First-principles data

Compound  Symmetry  Case  experimental value  Method  Remark  Result
InAl3P4  Amm2  -  -  PBEsol  -  lowest optical phonon at the zone centre (negative if imaginary) 65.35 cm⁻¹; mean lattice thermal conductivity at 300 K 31.27 W/(m K); mean lattice thermal conductivity at 300 K with a single isotope of each element 31.34 W/(m K)
Co3KCs2Se6  C2/m, monoclinic  biaxially strained by -2.4% in the (100) plane  -  HSE06  -  lowest optical phonon at the zone centre (negative if imaginary) 57.36 cm⁻¹
chalcopyrite MgSiN2  -  -  MgSiN2 (Pna21): thermal conductivity 21.9 W/(m K) (ceramic), thermal conductivity 23 W/(m K) (polycrystal, 300 K)  r2SCAN  -  lowest optical phonon at the zone centre (negative if imaginary) 304.5 cm⁻¹; mean lattice thermal conductivity at 300 K 66.79 W/(m K); lattice thermal conductivity across the c axis at 300 K 69.19 W/(m K); lattice thermal conductivity along the c axis at 300 K 62.00 W/(m K); mean lattice thermal conductivity at 300 K with a single isotope of each element 71.42 W/(m K)
ordered AuBr0.5I0.5  P-421m, tetragonal  +0.5% [110] uniaxial strain  -  r2SCAN+D3(BJ)  -  lowest optical phonon at the zone centre (negative if imaginary) 19.42 cm⁻¹
Sn2Pb2SeTe3  R3m, rhombohedral  biaxially strained by -0.5% in the (0001) plane  -  MACE-MPA-0 (machine-learned potential)  -  lowest optical phonon at the zone centre (negative if imaginary) 33.26 cm⁻¹
Ag4IClBr2  I-4  -  -  HISS  -  lowest optical phonon at the zone centre (negative if imaginary) 26.33 cm⁻¹
SiS2  Pna21  -  -  PET-OMAD-S (machine-learned potential)  -  lowest optical phonon at the zone centre (negative if imaginary) 83.02 cm⁻¹
Ag3Pt2Sr  P6/mmm, hexagonal  -  -  HSE06  -  lowest optical phonon at the zone centre (negative if imaginary) 52.00 cm⁻¹
full-Heusler AlFeCo2  -  biaxially strained by -1% in the (001) plane  -  HSE06  -  lowest optical phonon at the zone centre (negative if imaginary) 239.4 cm⁻¹
GaInS2Se  Cmc21, orthorhombic  -2.25% [010] uniaxial strain  -  r2SCAN+D3(BJ)  -  lowest optical phonon at the zone centre (negative if imaginary) 42.10 cm⁻¹
MoV2Ti  Fm-3m, cubic  -  -  LDA  -  lowest optical phonon at the zone centre (negative if imaginary) 175.2 cm⁻¹
PtTe  R-3m, rhombohedral  -2.4% [1-100] uniaxial strain  -  rVV10  -  lowest optical phonon at the zone centre (negative if imaginary) 80.63 cm⁻¹
TaLaN2O  Pmc21, orthorhombic  -  -  PBEsol  -  lowest optical phonon at the zone centre (negative if imaginary) 74.92 cm⁻¹; mean electronic relative permittivity 9.801; mean lattice thermal conductivity at 300 K 4.951 W/(m K); mean lattice thermal conductivity at 300 K with a single isotope of each element 4.953 W/(m K); long-wavelength refractive index (mean over directions) 3.131
EuGe2  I4/mmm, tetragonal  -  -  r2SCAN  -  lowest optical phonon at the zone centre (negative if imaginary) 108.5 cm⁻¹
InAl2As2Bi  P3m1, trigonal  -  -  SevenNet-0 (machine-learned potential)  -  lowest optical phonon at the zone centre (negative if imaginary) 35.19 cm⁻¹
AgAuCuLa  R3m, rhombohedral  -  -  SevenNet-l3i5 (machine-learned potential)  -  lowest optical phonon at the zone centre (negative if imaginary) 62.84 cm⁻¹
Pb3SnSeTe3  P4/mmm  +3% biaxial strain in the (001) plane  -  LDA  -  lowest optical phonon at the zone centre (negative if imaginary) -55.74 cm⁻¹
ordered Mg0.2Hg0.8O  I4/m, tetragonal  -  -  PBEsol  -  lowest optical phonon at the zone centre (negative if imaginary) 48.39 cm⁻¹
Sn2F3Cl  Cmcm  -  -  r2SCAN  -  lowest optical phonon at the zone centre (negative if imaginary) -58.76 cm⁻¹; mean electronic relative permittivity 3.596; long-wavelength refractive index (mean over directions) 1.896
FeNaO6I  P312, trigonal  -  -  LDA+U  doubtful: it relaxed to a cell whose proportions differ from the given one's by over 8%  lowest optical phonon at the zone centre (negative if imaginary) -472.6 cm⁻¹
CoCrSe2  P-31m, trigonal  -  -  r2SCAN  doubtful  lowest optical phonon at the zone centre (negative if imaginary) 94.24 cm⁻¹
AlTe  Fm-3m, cubic  +1.5% strain along [001], no Poisson relaxation  -  vdW-DF-C09  -  lowest optical phonon at the zone centre (negative if imaginary) 89.45 cm⁻¹
Cs4RbCuO2Te  P4/mmm  on the lattice of Cs4RbCuO2Se  -  r2SCAN  -  lowest optical phonon at the zone centre (negative if imaginary) 28.73 cm⁻¹
CaSnSb2O8  Cmmm  -  -  HSE06  -  lowest optical phonon at the zone centre (negative if imaginary) 106.2 cm⁻¹